## ordered Mg0.75Hg0.25 (#221), using the Mg3In cell parameters
PET-OMat-S (machine-learned potential) results
bulk elastic modulus: 29 GPa

## Ge5 Si6 Sn1 (#8)
PET-OMAD-S (machine-learned potential) results
bulk elastic modulus: 72 GPa

## La3FeAl2O9 (Cmmm)
MACE-MPA-0 (machine-learned potential) results
bulk elastic modulus: 180 GPa

## ordered Si0.5Ge0.5 (#194)
PBEsol results
bulk elastic modulus: 84 GPa

## Zr4PdPt3Si4 (Pm)
SevenNet-l3i5 (machine-learned potential) results
bulk elastic modulus: 174 GPa

## N3 Nb1 Ti1 V1 (#187), P-6m2 ordering, 14% unlike pairs
PET-OMat-S (machine-learned potential) results
bulk elastic modulus: 300 GPa

## wurtzite InP (P63mc)
PBE results
bulk elastic modulus: 60 GPa
experimental value: InP (F-43m): bulk modulus = 72.5 GPa

## Pt3Fe (Pm-3m), on the lattice of Pt3Sn
PET-OMat-S (machine-learned potential) results
bulk elastic modulus: 136 GPa

## ordered Ta0.75Nb0.25Ir (#139)
SevenNet-l3i5 (machine-learned potential) results
bulk elastic modulus: 274 GPa

## rocksalt InN
AM05 results
bulk elastic modulus: 167 GPa
experimental value: bulk modulus = 163 GPa (rock-salt, high-pressure phase, zero-pressure value, energy-dispersive XRD)

## Cr4C3N (Pm-3m), on the lattice of Nb4C3N
PET-OMat-S (machine-learned potential) results
bulk elastic modulus: 120 GPa

## Al3 Pd12 Zn1 (#123)
PET-OMat-S (machine-learned potential) results
bulk elastic modulus: 155 GPa

## Cu1 Pt1 Sr1 (#74)
SevenNet-0 (machine-learned potential) results
bulk elastic modulus: 95 GPa

## Rb (Im-3m)
PBEsol results
bulk elastic modulus: 3 GPa
experimental value: bulk modulus = 2.5 GPa (bcc)

## Se (#148)
LDA results
bulk elastic modulus: 29 GPa
experimental value: Se (P3121): bulk modulus = 7.9 GPa (298 K, isothermal, crystalline)

## Fe2 Se4 Zn1 (#227)
PET-OMat-S (machine-learned potential) results
remark: not the ground state
bulk elastic modulus: 66 GPa

## Lu2ScAl9 (P-3m1)
PET-MAD-S 1.6 (machine-learned potential) results
bulk elastic modulus: 76 GPa

## W (Im-3m)
LAK results
bulk elastic modulus: 308 GPa
experimental value: bulk modulus = 312 GPa

## Cd3 Cu1 (#221)
PET-OMat-S (machine-learned potential) results
bulk elastic modulus: 68 GPa

## Ge2 Pd1 Pt1 (#99)
MACE-MPA-0 (machine-learned potential) results
bulk elastic modulus: 127 GPa

## wurtzite InAs (P63mc)
PET-OMat-S (machine-learned potential) results
bulk elastic modulus: 48 GPa
experimental value: InAs (zincblende, F-43m): bulk modulus = 60 GPa

## Eu2CrMnSb4 (Imm2)
PET-OMat-S (machine-learned potential) results
bulk elastic modulus: 23 GPa

## wurtzite GaN (#186)
AM05 results
bulk elastic modulus: 186 GPa
experimental value: bulk modulus = 210 GPa (isotropic average of measured elastic constants)

## In6 N5 P1 (#156)
PET-OMat-S (machine-learned potential) results
bulk elastic modulus: 102 GPa

## ordered Ga0.5In0.5BN2 (#10)
MACE-MPA-0 (machine-learned potential) results
bulk elastic modulus: 131 GPa

## Al2 Ta1 Ti1 (#47)
SevenNet-0 (machine-learned potential) results
bulk elastic modulus: 143 GPa

## Ga2 In1 Lu1 O6 (#146)
MACE-MPA-0 (machine-learned potential) results
bulk elastic modulus: 172 GPa

## Al3 N1 P2 (#156)
PBEsol results
bulk elastic modulus: 102 GPa

## Al6 As1 P5 (#21)
PET-OMAD-S (machine-learned potential) results
bulk elastic modulus: 80 GPa

## Fe1 Ni6 V1 (#65)
SevenNet-0 (machine-learned potential) results
bulk elastic modulus: 164 GPa

## Ca1 O6 Pb1 Ti2 (#25)
PBE results
bulk elastic modulus: 71 GPa

## F4 Li1 Sb1 (#166)
SevenNet-0 (machine-learned potential) results
bulk elastic modulus: 42 GPa